DFT results

## Sb2OS2, sheet, +4.8% uniaxial strain in its plane, at right angles to a shortest lattice vector, other dimensions held
HSE06 results
calculated smallest direct gap: 2.913 eV

## orthorhombic Al5GaAs6 (Pmm2, No. 25)
HSE06@PBE results
calculated smallest direct gap: 2.139 eV

## rhombohedral WTiAg2O6 (R3, No. 146)
HSE06 results
calculated smallest direct gap: 3.048 eV

## monoclinic VZnAsO6 (Cm, No. 8)
PBE0 results
calculated smallest direct gap: 4.542 eV

## orthorhombic Al3PAsSb (Imm2, No. 44)
PBE results
calculated smallest direct gap: 1.121 eV

## trigonal ZrHf2O6 (P-3m1, No. 164)
GW (G0W0@PBE) results
calculated smallest direct gap: 5.190 eV

## rhombohedral Al2ScB2N5 (R3m, No. 160)
PBEsol results
calculated smallest direct gap: 2.792 eV

## rutile titania
LDA results
calculated smallest direct gap: 1.858 eV
measured: smallest direct gap 3.2 eV (rutile)

## monoclinic W2GaCuO8 (C2/c, No. 15)
PBE0 results
calculated smallest direct gap: 2.618 eV

## monoclinic ordered Ge0.625Si0.375 (Cm, No. 8), ε_[100] = +4.5%, uniaxial
mBJ results
calculated smallest direct gap: 1.226 eV

## monoclinic TaNSe (C2/m, No. 12)
r2SCAN results
calculated smallest direct gap: 1.030 eV

## Y3InGa3AlN8 (Pm), +2% uniaxial strain along [001]
HSE06@PBE results
calculated smallest direct gap: 2.636 eV

## CaAl2ZrO6 (R32)
HSE06@PBE results
calculated smallest direct gap: 5.601 eV

## PbZrN2 (P3m1), at 1.5 GPa
HSEsol results
calculated smallest direct gap: 1.481 eV

## triclinic TiSi2GeO8 (P-1, No. 2)
PBE0 results
calculated smallest direct gap: 4.266 eV

## monoclinic Al2GeSiO7 (Cm, No. 8), +1% biaxial (001) strain at constant perpendicular cell length
HSE06@PBE results
calculated smallest direct gap: 5.199 eV

## hexagonal ordered Ga0.25Sc0.75N (P-6m2, No. 187)
PBEsol results
calculated smallest direct gap: 1.347 eV

## rhombohedral ordered AlSe0.5S0.5 (R3m, No. 160), same cell size and shape as Ga2SeS
HSE06@PBE results
calculated smallest direct gap: 3.026 eV

## w-indium(III) nitride
r2SCAN results
remark: doubtful: the gap is so narrow that the bands may be crossed or inverted
calculated smallest direct gap: 0.022 eV
measured: band gap 0.7 eV (300 K, direct)

## monoclinic SnPSe3 (P21/c, No. 14)
vdW-DF2 results
calculated smallest direct gap: 1.482 eV
measured: band gap 1.73 eV (single crystal)

## tetragonal Sn2CaBaO6 (P4/mmm, No. 123)
PBE results
calculated smallest direct gap: 0.996 eV

## trigonal Zn3CdMg2Te6 (P3m1, No. 156)
HSE06@PBE results
calculated smallest direct gap: 1.887 eV

## orthorhombic PdSr2O3 (Immm, No. 71), +1.2% equibiaxial strain in (001)
HSE06@PBE results
calculated smallest direct gap: 2.081 eV

## MgPb2Zn3Se6 (P31m)
HSE06 results
calculated smallest direct gap: 1.465 eV

## half-Heusler NiTiSi
r2SCAN results
calculated smallest direct gap: 1.534 eV

## InGaN2 (P3m1)
GW (G0W0@PBE) results
calculated smallest direct gap: 1.009 eV
measured: In0.5Ga0.5N (alloy, wurtzite, P63mc): band gap 1.75 eV (film, 295 K, optical absorption)

## SiSSe (I212121), on the lattice of GeSSe
HSE06@PBE results
calculated smallest direct gap: 3.503 eV

## Zr3TiS8 (Amm2)
HSE06 results
calculated smallest direct gap: 1.344 eV

## tetragonal TiSnPb2O6 (P4mm, No. 99)
rev-vdW-DF2 results
calculated smallest direct gap: 2.062 eV

## cubic Tl3TaSe4 (thallium tantalum selenide) (I-43m, No. 217), same cell size and shape as Tl3VSe4
GW (G0W0@PBE) results
calculated smallest direct gap: 2.470 eV

## Cu2WS4 (copper tungsten sulfide), isolated sheet
HSE06 results
calculated smallest direct gap: 2.761 eV

## monoclinic NbTaAl2S8 (C2, No. 5), +3% equibiaxial strain in (001)
r2SCAN results
calculated smallest direct gap: 1.847 eV